DFT results

| crystal | space group | case | functional | remark | result | experiment |
|---|---|---|---|---|---|---|
| Nb2MnFeIr2Al2 | P-4m2 | +0.75% biaxial strain in the (001) plane | DFT (PBEsol) | - | ε_zz (z normal to the (001) plane) -0.783 % | - |
| C8H12N4 | P-1 | -1.2% uniaxial strain along [001] | SCAN0 | - | computed lowest direct band-gap energy E_dir 5.960 eV | - |
| BaSrFe2O6 | P4/mmm | sheared by +4.5% between the [001] and [100] axes | r2SCAN meta-GGA | - | avg. NN distance r_NN 2.081 Å; shortest Ba nearest-neighbour distance 2.739 Å; maximum distance from Ba to its first-shell neighbors 2.853 Å | - |
| body-centered cubic Ag3PO4 | - | biaxial ε_∥ = +2.25%, (001) plane | PBE0 | - | computed lowest direct band-gap energy E_dir 2.588 eV; median optical transition energy 10.86 eV | - |
| KYbS2 | P63/mmc | - | MS2 | - | mean atomic volume 24.7 A^3/atom | KYbS2 (R-3m): volume = 24.70 Å³/atom (301 K, diffraction) |
| ZrOs2Sn | Fm-3m | - | DFT (PBEsol) | - | harmonic average of the effective mass of holes over crystal directions 0.128 m0; polycrystalline shear modulus in the Voigt-Reuss-Hill approximation 116.5 GPa; Hill-averaged Young's modulus 300.3 GPa; elastic stiffness constant C11 378.9 GPa; elastic stiffness constant C12 165.5 GPa | - |
| In4AsP3S8Se8 | C2 | - | DFT (PBEsol) | - | average electron effective mass 0.96 m0 | - |
| HfZrSi2C4 | P3m1 | - | ωB97X | - | computed lowest direct band-gap energy E_dir 5.899 eV; median optical transition energy 10.23 eV | - |
| FeNi3Pt4 | I4/mmm | - | DFT (PBEsol) | - | electronic DOS in a window of about ±0.2 eV centered on the Fermi energy 1.129 states/eV per atom; spin polarization around the Fermi energy -49.52 %; largest local magnetic moment (spin contribution) 3.058 μB | - |
| PtNi8 | I4/mmm | ferromagnetic | r²SCAN+rVV10 | - | enthalpy of formation -0.03 eV atom⁻¹ | - |
| Cs2MnBr4 | I4/mmm | - | r2SCAN meta-GGA | not the ground state | elastic-constant Debye temperature T_D 131.7 K | - |
| Mn2N | P42/mnm | - | DFT (PBEsol) | - | enthalpy of formation -0.41 eV atom⁻¹ | - |
| K2MnS2 | Ibam | +1.5% uniaxial strain parallel to [100] | PBEsol+U | - | largest local magnetic moment (spin contribution) 4.494 μB | unstrained K2MnS2 (orthorhombic K2MnS2 type, Ibam): ordered moment = 2.279 μB (single crystal, for Mn, 4 K, single-crystal neutron diffraction) |
| AuAlTiSe4 | I-4 | - | DFT-LDA | - | mean atomic volume 23.5 A^3/atom | - |
| NbRh3 | P63/mmc | - | HSE06 hybrid DFT | - | enthalpy of formation -0.69 eV atom⁻¹ | - |
| WV4 | I4/m | - | DFT (PBEsol) | - | mean atomic volume 13.6 A^3/atom | - |
| Nb2Mn3Au | P63/mmc | - | HSE06 hybrid DFT | - | computed band-gap energy 0.00 eV | - |
| Ru2CuAl | P4/mmm | - | DFT-LDA | - | bulk modulus 251 GPa | - |
| Au7Cu2 | C2/m | - | r2SCAN meta-GGA | - | calculated density 17.04 g cm⁻³; avg. NN distance r_NN 2.753 Å; cell parameter a 12.25 Å; b lattice parameter 4.030 Å; c-axis lattice parameter 6.279 Å; angle β between the conventional lattice vectors a and c 108.7 deg | - |
| V4GaSi | P4/mmm | - | DFT-LDA | - | mean atomic volume 12.7 A^3/atom | - |
| Nb2Ni2In | P4/mbm | - | MACE-MPA-0 (machine-learned potential) | - | enthalpy of formation -0.18 eV atom⁻¹ | - |
| CuGeF6 | P-31c | - | SevenNet-0 (machine-learned potential) | - | mean atomic volume 12.1 A^3/atom | - |
| Ta8Ge | I4/mmm | lattice fixed to that of Ta8In | AM05 | - | electronic DOS in a window of about ±0.2 eV centered on the Fermi energy 1.005 states/eV per atom | - |
| BiGaTe3 | R3m | - | HSE06 hybrid DFT | doubtful: it includes the strain energy of another functional's geometry | enthalpy of formation 0.06 eV atom⁻¹ | - |